* LaLu3Zr4O14 (R-3m): DFT-PBEsol D_calc 7.290 g/cm3, mean distance to the closest neighbouring atom 2.123 Å, a-axis lattice constant 7.397 Å, lattice constant c 18.07 Å, avg. distance from La to its 8 NNs 2.490 Å, avg. distance from Lu to its 8 NNs 2.414 Å
* V4Fe4BiSb3 (P-43m, cubic): DFT (r2SCAN) D_calc 8.584 g/cm3, mean distance to the closest neighbouring atom 2.495 Å, a-axis lattice constant 5.786 Å, avg. distance from Sb to its 4 NNs 2.495 Å, avg. distance from Bi to its 4 NNs 2.538 Å
* ordered In0.2Al0.8P0.4As0.6 (R3m, rhombohedral): DFT-PBEsol electron band mass 0.33 mₑ
* 8H-ZnS (P63mc, hexagonal), Se substitutional on S (Se_S) (site 1 of 4), 1 in 24: PBE0@PBE theoretical widest band gap in the vicinity of the Fermi level 3.828 eV, theoretical ε(lowest unoccupied) − ε(highest occupied) 3.828 eV [experiment: undoped ZnS (8H, P63mc): band gap = 3.83 eV]
* rutile (TiO2), (110) surface plane, 9.9 Å film: PET-OMAD-S+D3(BJ) (machine-learned potential) surface energy 1.31 J/m2 [experiment: TiO2 (rutile, P42/mnm): mean surface energy = 2.2 J/m² (anhydrous surface)]
* LiAsSe2 (110) (C2/m, monoclinic), 16.3 Å film: DFT (r2SCAN) theoretical band-gap energy 0.31 eV [experiment: bulk LiAsSe2 (Cc): band gap = 1.11 eV (powder)]
* Cu3Au-type VIr3 (111), 8.8 Å film: DFT-PBE theoretical band-gap energy 0.00 eV
* HfSiC2 (P3m1, trigonal): DFT-PBEsol volume 13.0 Å3/atom
* TiSnS3Te (P3m1, trigonal): rSCAN (remark: doubtful) density of states within about 0.4 eV of the Fermi energy 0.178 states/eV per atom
* ordered In0.75Ga0.25P (P-43m, cubic): GW (G0W0@PBE) theoretical band-gap energy 1.38 eV [experiment: In0.75Ga0.25P (P63mc): band gap = 1.6 eV (nanostructure, 10 K, photoluminescence assigned to band-to-band emission)]
* TiMoN2O2 (C2/m), (001) surface, 6.3 Å film: optB88-vdW CBM depth below vacuum 5.08 eV
* K3Mn2Cl7 (I4/mmm, tetragonal), neutral Cl monovacancy (V_Cl) (site 3 of 3), 24-atom cell, from the pure elements: DFT-PBE defect formation energy 3.16 eV
* ordered ScSn0.5Ge0.5SbTe4 (C222, orthorhombic): DFT-PBEsol heat of formation -0.42 eV/atom
* ordered W0.5Mo0.5Al5 (P312, trigonal), neutral Mo-on-Al antisite defect (Mo_Al) (site 2 of 5), 36-atom cell, from the pure elements: PET-OMat-S (machine-learned potential) defect formation energy 0.69 eV
* Eu2Cl3F (Pn-3m, cubic): DFT-PBEsol (remark: doubtful: the cell and its end members may not have kept one structure) E_mix (ref. EuF2 and EuCl2, both Fm-3m) 121.8 meV atom⁻¹
* BN, C substitutional on N (C_N) in a sheet, 1 in 16: DFT-PBEsol a-axis lattice constant 2.517 Å, height difference Δz between the highest and lowest atoms 0.000 Å, average distance from the dopant site to its 3 nearest neighbors 1.510 Å, change in the in-plane area per atom 0.982 %
* Ag3Cu2AuIn2 (Pmm2, orthorhombic): DFT (LDA) density of states within about 0.4 eV of the Fermi energy 0.287 states/eV per atom
* W3MoS3Se5 (P3m1), Sb substituting for Se (site 4 of 5), 1 in 15: DFT-PBE (remark: doubtful: it includes the strain energy of another functional's geometry) substitution energy E_sub 2.27 eV
* ordered Ga0.5Al0.5Sb0.75As0.25 (11-20) (R3m, rhombohedral), 8.7 Å film: DFT-PBE ionisation energy 4.80 eV
* NbWTe4 (P-6m2, hexagonal), neutral Te-on-Nb antisite defect (Te_Nb), 24-atom cell, from the pure elements: DFT-PBEsol (remark: doubtful: it includes the strain energy of another functional's geometry) defect formation energy 2.70 eV
* In2GaPAs2 (Imm2): DFT-PBE (remark: doubtful) GH 30.85 GPa, polycrystalline Young's modulus (Hill) 78.05 GPa, Poisson's ratio (Hill) 0.265, estimated Vickers hardness (empirical correlation) 4.658 GPa, longitudinal wave speed cL in a polycrystal 4.385 km/s, aggregate shear-wave velocity VS 2.479 km/s
* beta′-MoO3 (P21/c, monoclinic), vanadium substitutional on Mo (site 2 of 2), 1 in 8: DFT-PBEsol (remark: doubtful) net spin magnetization integrated over the cell 0.243 Bohr magnetons, maximum local spin moment 0.032 Bohr magnetons
* zincblende GaSb: DFT (LDA) volume 27.6 Å3/atom
* AlN, (11-20)-oriented film, about 11 Å thick, with Ga for the outermost Al: DFT-PBE CBM depth below vacuum 3.45 eV
* Ni2GeSi (P21), (100) surface, 4.6 Å film: DFT (r2SCAN) density of states within about 0.2 eV of the Fermi energy 0.383 states/eV per atom
* B2AsSb (11-20) (R3m, rhombohedral), 5.3 Å film: DFT (r2SCAN) E_vac − EF 5.51 eV
* Sb4Se3Te3 (Cm), sheet, 3 layers: HSE06@PBE theoretical direct band gap 0.412 eV
* PtPdSe2S2 (001) (P21/c, monoclinic), 5.6 Å film: DFT (LDA) ionisation energy 5.36 eV
* 2H-WTe2, two-dimensional crystal, 2 layers: rVV10 CBM depth below vacuum 3.75 eV
* K3AuO (Pm-3m, cubic), F substitutional on O (F_O), 1 in 7: DFT (LDA) (remark: doubtful: it includes the strain energy of another functional's geometry) substitution energy E_sub -2.54 eV
* HfSnO4 (I41/amd): MACE-MPA-0 (machine-learned potential) maximum zone-centre vibrational frequency of the computational cell 819.6 cm-1
* Cd2ZrO4 (I41/amd, tetragonal): DFT-PBE a-axis lattice constant 6.609 Å, lattice constant c 9.345 Å